{"compound": "Hf2PtSe3STe2", "space_group": "#8", "method": "M05", "computed lowest direct band-gap energy E_dir [eV]": 1.681}
{"compound": "MgLa2SiO6", "space_group": "#87", "system": "+1.2% (001) biaxial strain", "method": "DD-r2SCANH+SOC", "computed lowest direct band-gap energy E_dir [eV]": 6.006}
{"compound": "HfZr2Ti3Nb3Ga3", "space_group": "#35", "method": "rVV10", "remark": "doubtful: it includes the strain energy of another functional's geometry", "heat of formation [eV/atom]": -0.22}
{"compound": "SrCd2AgZn", "space_group": "#42", "method": "HSE06", "atomic volume [A^3/atom]": 24.9}
{"compound": "Rb2Ag2TiSe4", "space_group": "#21", "method": "BEEF-vdW", "θD from the mean sound velocity [K]": 158.8}
{"compound": "ZrNbC", "space_group": "P-62m", "method": "rev-vdW-DF2", "DOS near EF (about ±0.2 eV) [states/eV per atom]": 0.800}
{"compound": "ZrWMoN2", "space_group": "#9", "method": "PBEsol", "remark": "without LO-TO splitting", "top zone-centre optical mode [1/cm]": 618}
{"compound": "CdSnSeTe", "space_group": "#160", "method": "PBEsol", "electron band mass [m_0]": 0.44}
{"compound": "B4 MgSe", "method": "HSE06", "computed electronic band gap [eV]": 3.66, "experimental value": "MgSe (zincblende, F-43m): band gap 4.0 eV"}
{"compound": "YAlGa", "space_group": "P-6m2", "system": "on the lattice of YAlSi", "method": "LDA", "DOS near EF (about ±0.2 eV) [states/eV per atom]": 0.506, "average vF [10⁵ m/s]": 5.339}
{"compound": "MgAl2GeN4", "space_group": "I-42m", "system": "-1.5% biaxial strain in the (100) plane", "method": "AM05", "energy relative to the unstrained structure [meV per atom]": 4.139, "average in-plane normal stress (+ tensile, − compressive) [GPa]": -3.956}
{"compound": "rhombohedral NiF3", "space_group": "#167", "method": "PBEsol", "largest normal-mode wavenumber at the simulation cell's Brillouin-zone center [1/cm]": 560.2, "max. atomic spin moment ms [Bohr magnetons]": 0.799}
{"compound": "Zn2SnS4", "space_group": "#121", "method": "PBEsol+U", "orientationally averaged effective hole mass (harmonic average) [m_0]": 0.520}
{"compound": "SiCO4", "space_group": "C2221", "method": "LDA", "computed electronic band gap [eV]": 6.68}
{"compound": "ZrTaAlC", "space_group": "#164", "method": "revTPSS", "DOS near EF (about ±0.2 eV) [states/eV per atom]": 0.332, "total-energy difference E − E_P63mc [meV per atom]": 38.36}
{"compound": "BN", "space_group": "F-43m", "method": "BEEF-vdW", "atomic volume [A^3/atom]": 6.0, "experimental value": "volume 5.91 Å³/atom (diffraction)"}